Be1 Cu2 Se4 Si1 (No. 121), S_Se center, 1 in every 16 substituted | DD-RSH-CAM | calculated maximum gap around the Fermi energy: 2.086 eV | calculated HOMO-LUMO energy gap ΔEHL: 2.086 eV
In2Si2O7 (C2/m), Y substituting for In, 1 in 8 | HSE06 | calculated maximum gap around the Fermi energy: 4.940 eV | calculated HOMO-LUMO energy gap ΔEHL: 4.940 eV
Ca2 Ge1 Sn1 Te4 (No. 10), Te_Ge^0 center, 32 atoms per supercell | HSE12 | calculated maximum gap around the Fermi energy: 1.123 eV | calculated HOMO-LUMO energy gap ΔEHL: 1.123 eV
NbAsO5 (P4/n) | HSE06 | calculated maximum gap around the Fermi energy: 5.174 eV | calculated HOMO-LUMO energy gap ΔEHL: 5.174 eV
Cd2 Mg1 O6 Zn3 (No. 6), Cu_Cd center (site 1 of 2), 1 in every 4 substituted | HSE06 | calculated maximum gap around the Fermi energy: 1.691 eV | calculated HOMO-LUMO energy gap ΔEHL: 1.691 eV | total spin magnetic moment of the cell: 1 μB | highest spin magnetic moment among all atomic sites: 0.751 μB
Mg1 O5 V2 (No. 63), W_V center, 1 in every 12 substituted | r2SCAN | calculated maximum gap around the Fermi energy: 1.139 eV | calculated HOMO-LUMO energy gap ΔEHL: 0.000 eV
Cu2CdSnSe3Te (Cm), Ni substituting for Cu, 25% Ni | CAM-B3LYP (remark: doubtful) | calculated maximum gap around the Fermi energy: 2.761 eV
Cd1 Fe2 O4 (No. 141) | HISS | calculated maximum gap around the Fermi energy: 4.029 eV | calculated HOMO-LUMO energy gap ΔEHL: 4.029 eV | highest spin magnetic moment among all atomic sites: 4.252 μB [experiment: Cd1 Fe2 O4 (Fd-3m): band gap 2.3 eV]
Mg2PN3 (Cmc21), Au substituting for P, 1 in 6 | PBEsol+SOC | calculated maximum gap around the Fermi energy: 2.355 eV | calculated HOMO-LUMO energy gap ΔEHL: 0.000 eV [experiment: undoped Mg2PN3 (Cmc21): band gap 5.0 eV (powder, diffuse reflectance)]
Co1 Ge1 Ta1 (No. 216), Ir_Co center, 1 in every 8 substituted | HISS | calculated maximum gap around the Fermi energy: 1.571 eV | calculated HOMO-LUMO energy gap ΔEHL: 1.571 eV
S2 Sn1 (No. 12), Te_S center, 1 in every 24 substituted | r²SCAN+D3(BJ) | calculated maximum gap around the Fermi energy: 2.050 eV | calculated HOMO-LUMO energy gap ΔEHL: 2.050 eV [experiment: undoped S2 Sn1 (hexagonal, P-3m1): band gap 2.3 eV]
Ca1 Cu3 O4 (No. 65), Sb_Ca center, 1 in every 4 substituted | r2SCAN (remark: doubtful: the moment doesn't fit the electron count, so bands are partly filled on this k-mesh) | calculated maximum gap around the Fermi energy: 0.354 eV | calculated HOMO-LUMO energy gap ΔEHL: 0.000 eV
C3 Si2 Ti1 (No. 156), H_i^0 center, 54 atoms per supercell | HSE06 | calculated maximum gap around the Fermi energy: 1.848 eV | calculated HOMO-LUMO energy gap ΔEHL: 0.000 eV
Ag1 Cl2 Li1 (No. 122), S_Cl center, 1 in every 16 substituted | r²SCAN50 (remark: doubtful) | calculated maximum gap around the Fermi energy: 4.689 eV
Al3 In1 N4 (No. 6), C_N center (site 2 of 8), 1 in every 16 substituted | HSE12 | calculated maximum gap around the Fermi energy: 1.765 eV | calculated HOMO-LUMO energy gap ΔEHL: 1.697 eV | total spin magnetic moment of the cell: 1 μB | highest spin magnetic moment among all atomic sites: 0.473 μB
Ba1 Cd1 O1 Se1 (No. 186), In_Cd center, 1 in every 8 substituted | HSE06 (remark: doubtful: the k-mesh, or the interpolation on it, may be too coarse) | calculated maximum gap around the Fermi energy: 1.768 eV
β-Mg2SiO4, B_Si center, 1 in every 4 substituted | WC | calculated maximum gap around the Fermi energy: 4.294 eV | calculated HOMO-LUMO energy gap ΔEHL: 0.185 eV [experiment: undoped Mg2SiO4 (forsterite, Pnma): optical gap 7.5 eV (single crystal, onset of absorption, possibly excitonic, band gap may be higher, optical transmission)]
Cd2 S3 Se2 Zn3 (No. 8) | HSE06 | calculated maximum gap around the Fermi energy: 1.712 eV | calculated HOMO-LUMO energy gap ΔEHL: 1.712 eV
Ba3 O5 Si1 (No. 215), He_i^0 center, 36 atoms per supercell | PBEsol (remark: doubtful: the cells may differ in a second way, such as a distortion that only some of them made, so their differences needn't come from the stated change) | calculated maximum gap around the Fermi energy: 3.256 eV | calculated HOMO-LUMO energy gap ΔEHL: 3.256 eV
Al2 Ca1 O6 Si1 (No. 9), Ge_Si center, 1 in every 4 substituted | r²SCAN0 | calculated maximum gap around the Fermi energy: 7.382 eV | calculated HOMO-LUMO energy gap ΔEHL: 7.382 eV
Al5 Ga3 P8 (No. 160) | HSE06 | calculated maximum gap around the Fermi energy: 2.240 eV | calculated HOMO-LUMO energy gap ΔEHL: 2.240 eV
Ba1 Cl2 O8 (No. 70), v_Ba^0 center, 44 atoms per supercell | r2SCAN | calculated maximum gap around the Fermi energy: 6.670 eV | calculated HOMO-LUMO energy gap ΔEHL: 0.000 eV
F6 Ga1 Hg1 Tl1 (No. 149) | r²SCAN+rVV10+SOC | calculated maximum gap around the Fermi energy: 2.762 eV | calculated HOMO-LUMO energy gap ΔEHL: 2.762 eV
As1 B2 P1 (No. 8), As_P^0 center, biaxially strained by +1.2% in the (10-10) plane ({211} in cubic notation), cell of 36 atoms | PBEsol | calculated maximum gap around the Fermi energy: 0.817 eV | calculated HOMO-LUMO energy gap ΔEHL: 0.817 eV
O4 Sn1 Sr2 (No. 138), K_Sr center, 1 in every 8 substituted | PBEsol | calculated maximum gap around the Fermi energy: 2.836 eV | calculated HOMO-LUMO energy gap ΔEHL: 0.000 eV [experiment: undoped O4 Sn1 Sr2 (Cmce): optical gap 4.6 eV (roughly, at an unstated temperature, by optical absorption)]
Al1 N1 (No. 216), Cr_Al center, 1 in every 27 substituted | r²SCAN+rVV10 (remark: doubtful: the run may have ended in a false, metastable or unconverged electronic or spin state) | calculated maximum gap around the Fermi energy: 1.336 eV | calculated HOMO-LUMO energy gap ΔEHL: 0.000 eV [experiment: undoped Al1 N1 (zincblende, F-43m): band gap 5.4 eV (indirect)]
Si2CN4 (Aea2) | LDA | calculated maximum gap around the Fermi energy: 4.310 eV | calculated HOMO-LUMO energy gap ΔEHL: 4.310 eV
CsRb3Cd2Sn2 (Pm), neutral Sn vacancy (8-fold site), 32-atom cell | B1WC (remark: doubtful) | calculated maximum gap around the Fermi energy: 0.376 eV | calculated HOMO-LUMO energy gap ΔEHL: 0.376 eV | total spin magnetic moment of the cell: 0.000 μB
Ge1 K1 S4 Y1 (No. 4) | PBEsol | calculated maximum gap around the Fermi energy: 2.297 eV | calculated HOMO-LUMO energy gap ΔEHL: 2.297 eV [experiment: band gap 3.15 eV]
Ag1 In1 S1 Se1 (No. 24), Hg_In center, 1 in every 8 substituted | r²SCAN+D4+SOC | calculated maximum gap around the Fermi energy: 0.559 eV | calculated HOMO-LUMO energy gap ΔEHL: 0.000 eV
I4 S1 Tl6 (No. 128), v_Tl^0 center (site 1 of 2), 44 atoms per supercell | DD-r²SCANH | calculated maximum gap around the Fermi energy: 2.123 eV | highest spin magnetic moment among all atomic sites: 0.183 μB [experiment: undoped I4 S1 Tl6 (P4/mnc): band gap 2.04 eV (direct)]
Ba1 F6 K1 V1 (No. 156), Cu_i^0 center, 27 atoms per supercell | GAM (remark: doubtful) | calculated maximum gap around the Fermi energy: 1.505 eV